Simulation summary

With MEAM (force field), we obtain for D022 VNi3 (space group I4/mmm) (-0.75% biaxial strain in the (001) plane) an atomic volume of 12 Å³/atom. Experiment gives unstrained VNi3 (I4/mmm) a volume of 11.14 Å³/atom (diffraction).
With rVV10, we obtain for ClBr (space group P2_1/c) an atomic volume of 30 Å³/atom.
Calculations on BaSrBiSbO6 (space group R3) with PET-OMat-S (machine-learned potential) yield an atomic volume of 16 Å³/atom.
Calculations on InGaSSe2 (space group Cc) with HSE12s yield an atomic volume of 27 Å³/atom.
Calculations on TiMo5Sb2 (space group P-4m2) with MACE-MPA-0 (machine-learned potential) yield an atomic volume of 17 Å³/atom.
Calculations on Nb10PbSi (space group C2/m) with SevenNet-0 (machine-learned potential) yield an atomic volume of 18 Å³/atom.
Calculations on Fe2Ni3Ag (space group P4/mmm) with r²SCAN (remark: doubtful: it relaxed to a cell whose proportions differ from the given one's by over 8%) yield an atomic volume of 12 Å³/atom.
With PBEsol, we obtain for MgZnO2 (space group C2/m) (-2% uniaxial strain along [010]) an atomic volume of 9 Å³/atom.